trigonal Hg2Zn2SeSTe2 (No. 156) by PET-OMat-S (machine-learned potential) => enthalpy of formation -0.3 eV/atom
tetragonal HfTi2N3 (No. 139) by DFT (PBE) => enthalpy of formation -1.7 eV/atom
cubic ordered Mg0.5Zn0.5Se (No. 227) by PBE0 (remark: doubtful: it includes the strain energy of another functional's geometry) => total energy with respect to the R-3m-ordered phase -0.009 meV/atom
monoclinic SnSi6C (No. 8) by DFT (PBEsol) => atomic volume 18 Å^3/atom
trigonal ordered In0.75Ga0.25N (No. 156) by vdW-DF-cx (remark: doubtful: it includes the strain energy of another functional's geometry) => enthalpy of formation -0.2 eV/atom
hexagonal VNbC2 (No. 187) by r2SCAN meta-GGA => lattice parameter a 3.035 Å, cell length c 5.057 Å, mass density 6.911 g/cm³, mean NN distance 2.132 Å
rhombohedral RuCo3Si8 (No. 166), +1.2% uniaxial strain along [1-100] by DFT (PBE) => atomic volume 13 Å^3/atom
orthorhombic ordered Ge0.4Si0.6 (No. 44), +0.5% uniaxial strain along [001] by r2SCAN meta-GGA => atomic volume 21 Å^3/atom
Li3Ag3Sn2 (Pmm2), +1% biaxial strain in the (001) plane by DFT (PBE) => DOS within ~0.2 eV of E_F 0.265 states/eV per atom, E_strained − E_unstrained 0.945 meV/atom, average in-plane normal stress (+ tensile, − compressive) 0.849 GPa
CdPbAs2 (P-4m2), at 8 GPa by DFT (PBE) => lattice parameter a 4.280 Å, cell length c 5.934 Å, mass density 7.173 g/cm³, mean NN distance 2.578 Å, min. As–1NN distance 2.550 Å, maximum distance from As to its first-shell neighbors 2.660 Å
trigonal Sn3S2Se (No. 164), -0.5% uniaxial strain along [11-20] by r2SCAN meta-GGA => atomic volume 25 Å^3/atom
tetragonal YSc2InN4 (No. 139) by r2SCAN meta-GGA => atomic volume 13 Å^3/atom
rhombohedral PbGeBr2I2 (No. 166) by DFT-LDA => atomic volume 32 Å^3/atom
zinc blende ZnTe by DFT (PBE) (remark: without LO-TO splitting) => highest phonon wavenumber at q = 0 (without LO–TO splitting) 170 cm-1 [measured: highest zone-centre phonon 177 cm⁻¹ (zinc blende, single crystal, 300 K, off-resonance Raman)]
GeSiN2O (Cc) by SCAN => calculated energy band gap 4.3 eV
wurtzite MgO (P63mc), +3% biaxial strain in the (11-20) plane by DFT (PBEsol) => lattice parameter a 3.354 Å, cell length c 5.166 Å, mass density 2.740 g/cm³, mean NN distance 1.990 Å, min. O–1NN distance 1.990 Å, maximum distance from O to its first-shell neighbors 2.010 Å [measured: unstrained MgO (periclase, cubic, Fm-3m): density 3.6 g/cm³]